First-principles data

## nickel
rev-vdW-DF2 results
calculated band gap E_g: 0.00 eV
measured: band gap 0 eV (a metal, no gap)

## trigonal ordered CrW0.5Mo0.5N2 in P3m1, trigonal, titanium substituting for molybdenum, on 1 of 4 sublattice sites
TPSS results
remark: doubtful: it includes the strain energy of another functional's geometry
substitution energy E_sub: -2.57 eV

## rock-salt LaTe in Fm-3m
DFT (r2SCAN) results
formation enthalpy: -1.84 eV/atom
measured: formation enthalpy -279.2 kJ/mol (298 K, Knudsen effusion mass spectrometry)

## WReS4 in C2/m, sheet, 1 layer
rev-vdW-DF2 results
electronic density of states near the Fermi level (within about 0.2 eV): 0.490 states/eV per atom

## AlVC2 in P63mc, (10-10) surface, 8.5 Å film
DFT (PBEsol) results
CBM depth below vacuum: 5.12 eV

## trigonal GaIn2N3 in P3m1, trigonal
PET-OMat-S+D3(BJ) (machine-learned potential) results
formation enthalpy: -0.17 eV/atom

## BiSSbTe2, neutral antimony antisite on the tellurium site (next to 2 Bi and 1 Sb) in a sheet, 20 atoms per supercell
hybrid DFT (HSE06) results
remark: doubtful
M_tot per cell: 0.499 Bohr magnetons
maximum site-projected spin moment: 0.084 Bohr magnetons

## orthorhombic CdHgIP in Pmm2, orthorhombic, neutral phosphorus antisite on the iodine site, 32-atom supercell, elemental reference states
MACE-MPA-0 (machine-learned potential) results
E_f: 1.81 eV

## tetragonal AlGa2N3 in I-4m2, tetragonal, neutral missing gallium atom, 30-atom supercell, elemental reference states
DFT (PBE) results
remark: doubtful: it includes the strain energy of another functional's geometry
E_f: 7.26 eV

## monoclinic ordered Sc0.6Al0.4N in C2/m, monoclinic
vdW-DF-C09 results
remark: doubtful: it includes the strain energy of another functional's geometry
formation enthalpy: -2.02 eV/atom

## monoclinic La2O6S in C2/c, monoclinic, (001) face, 11.9 Å thin film
DFT (PBEsol) results
ionisation energy: 4.91 eV

## WAs in I41md
PET-OMAD-S (machine-learned potential) results
formation enthalpy: 0.12 eV/atom

## monoclinic ordered Hf0.5Zr0.5Se2 in C2/m, monoclinic, 2D sheet, N = 3 layers
PBE+D3(BJ) results
CBM depth below vacuum: 5.19 eV

## triclinic S4Se5 in P1, triclinic
PBE+D3(BJ) results
formation enthalpy: -0.01 eV/atom

## rhombohedral ordered Al0.8Ga0.2As0.6Sb0.4 in R3m, rhombohedral
DFT (PBE) results
formation energy referenced to the R3m phases of Ga5As3Sb2 and Al5As3Sb2: 11.23 meV per atom

## HfO2 in P42/nmc, (100) surface, 7.1 Å film
HSE06@PBE results
CBM depth below vacuum: 1.46 eV
measured: HfO2 (phase not stated): electron affinity 2.5 eV

## GaAlSb2 in Cm
DFT (PBE) results
remark: without LO-TO splitting
top zone-centre optical mode: 226 1/cm

## tetragonal ordered AlAs0.5P0.5 in P-4m2, tetragonal
DFT (PBEsol) results
θ_D from the mean sound velocity: 441.9 K

## tetragonal ordered Ge0.5Si2.5N4 in I-4, tetragonal, aluminum substituting for silicon (site 2 of 2), on 1 of 10 sublattice sites
RPBE results
M_tot per cell: 1 Bohr magnetons
maximum site-projected spin moment: 0.034 Bohr magnetons

## quartz-type germanium(IV) oxide, (0001) face, 7.5 Å thin film
SevenNet-0 (machine-learned potential) results
surface energy σ: 0.80 J m⁻²

## Sc2In2GaN5 in R3m, C substituting for N (next to 3 In and 3 Sc), 1 in 20
MACE-MPA-0 (machine-learned potential) results
substitution energy E_sub: 2.57 eV

## orthorhombic ordered Si1.5Ge0.5C in C222_1, orthorhombic
DFT (LDA) results
remark: doubtful: the gap is so narrow that the bands may be inverted
m_h* (harmonic average over directions): 0.370 m_0

## CaMnSi in P4/nmm, neutral Ca vacancy, 24-atom cell
r2SCAN+rVV10 results
electronic density of states near the Fermi level (within about 0.4 eV): 0.654 states/eV per atom
spin polarization around the Fermi energy: -19.77 %
M_tot per cell: 21.42 Bohr magnetons
maximum site-projected spin moment: 2.769 Bohr magnetons

## Sb4SSeTe4 in Pm, sheet, 2 layers
PBEsol+D3(BJ) results
remark: doubtful
CBM depth below vacuum: 5.16 eV

## rhombohedral ordered In0.5Al0.5Sb in R3m, rhombohedral
DFT (PBEsol) results
lattice parameter a: 4.478 Å
unit-cell edge length c: 21.93 Å

## Sc3In2N5 in C2/m, (100) surface, 4.6 Å film
PET-OMAD-S (machine-learned potential) results
surface energy σ: 2.43 J m⁻²

## hexagonal ordered W0.25Mo0.75Se2 in P-6m2, hexagonal, neutral missing selenium atom (site 3 of 4), 36-atom supercell, elemental reference states
MACE-MPA-0 (machine-learned potential) results
remark: doubtful: it includes the strain energy of another functional's geometry
E_f: 2.19 eV

## orthorhombic ordered Mg2Hf0.5Ti0.5O4 in P222_1, orthorhombic
B3LYP results
calculated maximum bandgap in the neighbourhood of the Fermi energy: 5.559 eV
calculated E_gap (HOMO-LUMO): 5.559 eV

## orthorhombic germanium(II) telluride in Pnma, orthorhombic, (001) face, 6.4 Å thin film
DFT (PBEsol) results
CBM depth below vacuum: 4.22 eV
measured: GeTe (R3m): electron affinity 4.2 eV (2e+20 carriers per cm³, from Al-Al2O3-GeTe junction, tunnelling)

## trigonal Co5Ir5Ru2 in P3m1, trigonal, platinum substituting for iridium (site 1 of 5), x_Pt = 20%
DFT (PBEsol) results
maximum site-projected spin moment: 1.825 Bohr magnetons

## AsSSbTe2, neutral missing sulfur atom in a sheet, supercell of 35 atoms at an in-plane biaxial strain of +1.5%
PBE+D3(BJ) results
remark: doubtful
CBM depth below vacuum: 5.19 eV

## tetragonal Al6CuRh in P4/mmm, tetragonal, germanium substituting for aluminum (next to 9 Al and 4 Rh), on 1 of 24 sublattice sites
DFT (r2SCAN) results
remark: doubtful
electronic density of states near the Fermi level (within about 0.4 eV): 0.384 states/eV per atom